Simulation summary

DFT-PBEsol run on yttrium indium gallium oxide (YInGa₂O₆) [P3̄m1] finished: mh* (harmonic average over directions) = 1.957 m_e, Voigt–Reuss–Hill shear modulus = 74.52 GPa, Young's modulus (Voigt–Reuss–Hill average) = 196.5 GPa, elastic stiffness coefficient c11 = 263.1 GPa, elastic stiffness coefficient c12 = 134.3 GPa
Tersoff (force field) run on cubic gallium(III) nitride, +1.2% (110) biaxial strain finished: cell volume per atom = 11.6 Å3/atom [lab value: unstrained GaN (P63mc): volume 11.52 Å³/atom (diffraction)]
MACE-MPA-0 (machine-learned potential) run on hafnium niobium oxide (HfNbO₄) [Pmn2₁] finished: cell volume per atom = 20.5 Å3/atom
DFT-PBE run on NbReS₃Se [P3m1] finished: density of electronic states g(E) within roughly 0.2 eV on either side of the Fermi level = 0.755 states/eV per atom
DFT-PBE run on VTi2NbSi8 [Amm2] finished: density of electronic states g(E) within roughly 0.4 eV on either side of the Fermi level = 0.448 states/eV per atom
DFT-PBEsol run on CSi₃O₈ [C2/m] finished: conduction-band effective mass = 0.72 m_e
DFT (r2SCAN) run on Si₂GeN₄ [P2₁/m] finished: conduction-band effective mass = 0.41 m_e
DFT-PBE run on spinel magnesium gallium oxide finished: cell parameter a = 8.457 angstrom, density = 5.002 g cm⁻³, average nearest-neighbour interatomic distance = 2.001 angstrom, minimum nearest-neighbour distance for Ga = 2.026 angstrom [lab value: a = 8.28 Å (partly inverse spinel, inversion parameter 0.33), density 5.298 g/cm³ (spinel, X-ray density)]
MACE-MPA-0 (machine-learned potential) run on LaGa6 [Pm-3m] (remark: without LO-TO splitting) finished: top zone-centre optical mode = 374 cm-1
PET-OMat-S (machine-learned potential) run on intermetallic Fe₂CoPd [R3̄m] (remark: without LO-TO splitting) finished: top zone-centre optical mode = 247 cm-1
DFT (r2SCAN) run on pyrochlore lanthanum dititanate, +1% (110) biaxial strain finished: density = 5.615 g cm⁻³, average nearest-neighbour interatomic distance = 2.068 angstrom, d_min(La–first shell) = 2.264 angstrom, longest La bond length in the first coordination shell = 2.271 angstrom, perpendicular strain ε⊥ along the (110) normal = -0.751 % [lab value: unstrained La2Ti2O7 (P21): density 5.6 g/cm³]
SevenNet-0 (machine-learned potential) run on Fe14CoNi [Cmmm], +2% biaxial strain in the (001) plane finished: elastic strain energy = 8.445 meV atom⁻¹, mean in-plane normal stress in the tension-positive convention = 5.646 GPa
HSE06@PBE run on 8H-ZnS [P63mc] finished: theoretical electronic band gap = 3.34 eV [lab value: band gap 3.83 eV (8H)]
DFT-PBEsol run on Zr₃GeSSe₇, sheet (remark: doubtful) finished: WF = 5.73 eV
PBE+D3(BJ) run on WMo3S3Se5 [P3m1], +1.6% biaxial strain in the (0001) plane finished: theoretical electronic band gap = 0.31 eV
optB88-vdW run on strontium lead ruthenium oxide (SrPbRu₂O₆) [I4̄2m] (remark: doubtful: it includes the strain energy of another functional's geometry) finished: formation energy = -1.79 eV/atom
DFT-PBEsol run on SrAl2HfO6 [R32] finished: conduction-band effective mass = 0.61 m_e
DFT-PBEsol run on HfW₂S₃Se₃, sheet, under an in-plane biaxial strain of +1.5% (remark: without LO-TO splitting) finished: top zone-centre optical mode = 398 cm-1
DFT-PBE run on sodium bismuth tetrafluoride [R3̄m] finished: cell volume per atom = 15.7 Å3/atom
DFT (LDA) run on cadmium lead sulfide (CdPbS₂) [P4/mmm], under 6 GPa finished: density of electronic states g(E) within roughly 0.2 eV on either side of the Fermi level = 0.139 states/eV per atom
PBE+D3(BJ) run on AlBNP [P6̄m2], [11̄00]–[112̄0] shear strain: +1.5% finished: average nearest-neighbour interatomic distance = 1.821 angstrom, d_min(Al–first shell) = 1.822 angstrom, longest Al bond length in the first coordination shell = 1.827 angstrom
rigid-ion Morse (force field) run on lithium metagermanate [Cmc2₁], +1% (010) biaxial strain finished: elastic strain energy = 0.745 meV atom⁻¹, mean in-plane normal stress in the tension-positive convention = 1.091 GPa
rev-vdW-DF2 run on SnGe₃Se₂Te₂ [Pm], (001) plane strained biaxially by -1.5%, remaining dimensions unchanged finished: elastic strain energy = 3.737 meV atom⁻¹, mean in-plane normal stress in the tension-positive convention = -1.455 GPa
PET-OMat-S (machine-learned potential) run on ZrTaNbVC4 [R3m], +1% biaxial strain in the (0001) plane finished: cell volume per atom = 11.3 Å3/atom
PET-OMat-S (machine-learned potential) run on RuNiSi2 [P21], +1.6% biaxial strain in the (100) plane finished: cell volume per atom = 12.5 Å3/atom
MACE-MPA-0 (machine-learned potential) run on lithium gallium oxide [P3m1] finished: formation energy = -1.99 eV/atom
r2SCAN+rVV10 run on cubic lanthanum cobalt oxide, under 7.5 GPa finished: density of electronic states g(E) within roughly 0.2 eV on either side of the Fermi level = 0.792 states/eV per atom, spin polarization ratio near the Fermi energy = -80.60 %
PET-OMAD-S (machine-learned potential) run on hafnium titanium niobium nitride (Hf₂TiNb₃N₆) [P3m1] finished: bulk modulus K = 278 GPa
DFT (LDA) run on ordered W₀.₂₅Mo₀.₇₅O₂ [P6̄m2], -1% axial strain in the [11̄00] direction finished: conduction-band effective mass = 0.64 m_e
DFT-PBE run on lead zirconium tin oxide (Pb₂ZrSnO₆) [P4/mmm] finished: cell volume per atom = 14.4 Å3/atom
LDA+SOC run on B2 nickel beryllide finished: density of electronic states g(E) within roughly 0.2 eV on either side of the Fermi level = 0.468 states/eV per atom, Fermi-surface average of vF = 4.256 10⁵ m/s
DFT (LDA) run on BaSrTe₂O₆ [Pm] finished: conduction-band effective mass = 1.46 m_e